First-principles data

compound, symmetry, system, expt., method, remark, result
Ag3AsS3, R3c, "Pb substituting for As, 1 in 4", -, DFT-PBEsol, -, length of lattice vector a 10.61 angstrom; c 8.890 angstrom; average of the 3 shortest interatomic distances from the doping site 2.694 angstrom; ΔV_atom/V_atom 0.798 %
Ni₂CuSn, "Amm2, orthorhombic", "Ga substituting for Sn (site 1 of 2), substituted fraction x = 1/8", -, DFT-PBE, -, length of lattice vector a 4.290 angstrom; length of lattice vector b 5.325 angstrom; c 9.291 angstrom; average of the 12 shortest interatomic distances from the doping site 2.616 angstrom; ΔV_atom/V_atom -1.462 %
Ga₂PAs, "C2/m, monoclinic", "(1 0 0) surface plane, 13.1-Å-thick slab", "bulk Ga2PAs (alloy, F-43m): band gap 2.0 eV (300 K)", PBEsol+D3+SOC, doubtful: the gap is so narrow that the bands may be crossed or inverted, calculated VBM–CBM gap 0.03 eV
Zr2CAl MAX phase, P63/mmc, "(10-10) surface, 8.5 Å film", -, DFT-PBE, -, vacuum work function 3.17 eV
FePdSi₄, "R-3m, rhombohedral", "(11-20) surface plane, 5.6-Å-thick slab", -, r2SCAN+rVV10, -, vacuum work function 4.93 eV
WSeTe, -, "In substituting for W in a sheet, substituted fraction x = 1/12", -, vdW-DF-cx, doubtful, net spin magnetic moment per cell 0.995 μB
SnSi₂Ge₃, "P3m1, trigonal", "neutral Si vacancy (site 2 of 4), 48 atoms per supercell", -, DFT-r2SCAN, -, mean radial shift ⟨Δr⟩ of the defect's first neighbours (negative if inward) -0.569 angstrom; largest host-atom relaxation distance 2.099 angstrom
AlN, Fm-3m, "(001) surface, 4.0 Å film", "AlN (P63mc): ionisation energy 9.5 eV (air-exposed epitaxial film, unchanged after sputter and anneal, synchrotron ARUPS)", DFT-PBE, -, valence band maximum below the vacuum level 4.97 eV
AlCu, P-6m2, "(11-20) surface, 6.9 Å film", -, PET-MAD-S 1.6 (machine-learned potential), -, surface energy σ 1.35 J/m²
Cd₄SSe₃, "P3m1, trigonal", -, -, HSE06@PBE, -, calculated width of the largest electronic gap close to EF 1.445 eV; calculated energy separation between the highest filled and lowest empty states 1.445 eV
Hf₃S₃TeSe₂, "C2/m, monoclinic", -, -, PET-OMAD-S (machine-learned potential), doubtful: it includes the strain energy of another functional's geometry, mixing energy relative to HfSSe and HfSTe in the P-3m1 structure 1.436 meV/atom
Bi₂OSe₂, -, "neutral Se vacancy (4-fold site) in a sheet, 20 atoms per supercell", -, DFT-r2SCAN, doubtful, valence band maximum below the vacuum level 5.16 eV
TaWN₂, "P3m1, trigonal", "(11-20) surface plane, 7.6-Å-thick slab", -, DFT-PBE, doubtful: it includes the strain energy of another functional's geometry, surface energy σ 1.30 J/m²
wurtzite AlAs, P63mc, "(11-20) surface, 10.0 Å film", AlAs (F-43m): ionisation energy 6 eV, PBE+SOC, -, valence band maximum below the vacuum level 5.36 eV
InGaSSe, -, "Mg substituting for In in a sheet, substituted fraction x = 1/9", -, BLYP+D3, doubtful, net spin magnetic moment per cell 0.000 μB; largest atomic spin magnetic moment 0.000 μB
Si₅CGe₄, "Imm2, orthorhombic", "(1 0 0) surface plane, 7.5-Å-thick slab", -, MACE-MPA-0 (machine-learned potential), -, surface energy σ 0.81 J/m²
lead selenite (PbSeO₃), "P2₁/m, monoclinic", "two-dimensional structure, 2 ML", -, rev-vdW-DF2, -, valence band maximum below the vacuum level 6.09 eV
Mo₂SSe₃, "P3m1, trigonal", "neutral S vacancy, 24-atom cell, chemical potentials of the pure elements", -, MACE-MPA-0+D3(BJ) (machine-learned potential), -, defect formation enthalpy ΔHf 3.33 eV
TiSnSiO₆, "P1, triclinic", -, -, DFT-r2SCAN, -, mean separation ⟨d⟩ between tin and its 4 closest neighbors 1.965 angstrom
PbSiGe₂, "P-4m2, tetragonal", -, -, PET-OMAD-S (machine-learned potential), -, atomic volume 25.9 Å^3/atom
GaAl₅, "C2/m, monoclinic", "(1 0 0) surface plane, 12.0-Å-thick slab", -, PET-OMAD-S (machine-learned potential), -, surface energy σ 1.06 J/m²
SnGeS3Se, C2/m, "Br substituting for S (next to 1 Ge and 2 Sn), 1 in 12", -, r2SCAN+D3(BJ)+SOC, doubtful: it includes the strain energy of another functional's geometry, ΔE_sub -0.45 eV
SiGe, "Cm, monoclinic", "neutral Si vacancy (site 6 of 6), 36 atoms per supercell", "Si0.5Ge0.5 (alloy, amorphous): optical gap 1.45 eV (film, hydrogenated a-Si,Ge:H, about 50 at.% Ge, glow discharge, Tauc plot)", mBJ, -, calculated width of the largest electronic gap close to EF 0.497 eV; calculated energy separation between the highest filled and lowest empty states 0.000 eV
tungsten dioxide (WO₂), -, "(110) thin film, about 10 Å thick, with selenium in place of the outermost oxygen", -, DFT-PBE, -, vacuum work function 4.49 eV